Simulation summary

PdNi₂Ir₃Sc₆ (space group Cmmm); r2SCAN; ΔH_f: -0.88 eV/atom
AgLaO₃ (space group Ama2), keeping the LaCuO₃ lattice; revPBE0; lowest zone-center optical phonon frequency (negative if imaginary): 108.1 1/cm
Ga₅PN₃Sb (space group Imm2); optPBE-vdW; mean density of states in a window of roughly ±0.2 eV centred on E_F: 0.191 states/eV per atom
Cd2InPN4 (space group Pmn21); r²SCAN+rVV10 (remark: doubtful: it includes the strain energy of another functional's geometry); ΔH_f: -0.29 eV/atom
GaNaK₂I₄ (space group P2/m); PBEsol; ΔH_f: -1.26 eV/atom
GaSc₆N₇ (space group I4/mmm); PET-OMAD-S (machine-learned potential); G_VRH: 155.9 GPa; Young's modulus (Voigt–Reuss–Hill average): 368.1 GPa; C11: 401.4 GPa; C12: 64.23 GPa; C13: 103.4 GPa; C33: 384.7 GPa
L12 Ni₃Pt (space group Pm3̄m); HSEsol; net magnetic moment μ: 0.71 μ_B/atom [experimental value: saturation moment per atom 0.415 μB (Cu3Au type, 0 K, ordered state)]
BAl₄N₂As₃ (space group I4̄m2); PBEsol; lowest zone-center optical phonon frequency (negative if imaginary): 81.00 1/cm
ordered Zr₀.₅Ti₀.₅S₃ (space group Pm), under +1.8% shear between [010] and [001]; HSE06+D3(BJ) (remark: without LO-TO splitting); highest-frequency Γ mode without LO–TO splitting: 592 1/cm
Mo₄Ti₃Ta (space group Pmm2); HSEsol; mean density of states in a window of roughly ±0.2 eV centred on E_F: 0.645 states/eV per atom
β-arsenic tritelluride; LDA (remark: without LO-TO splitting); highest-frequency Γ mode without LO–TO splitting: 195 1/cm [experimental value: highest zone-centre phonon 198.3 cm⁻¹ (powder, 295 K, Raman scattering)]
Sn₂Si₂CGe₃ (space group Pmm2); PBEsol; ΔH_f: 0.34 eV/atom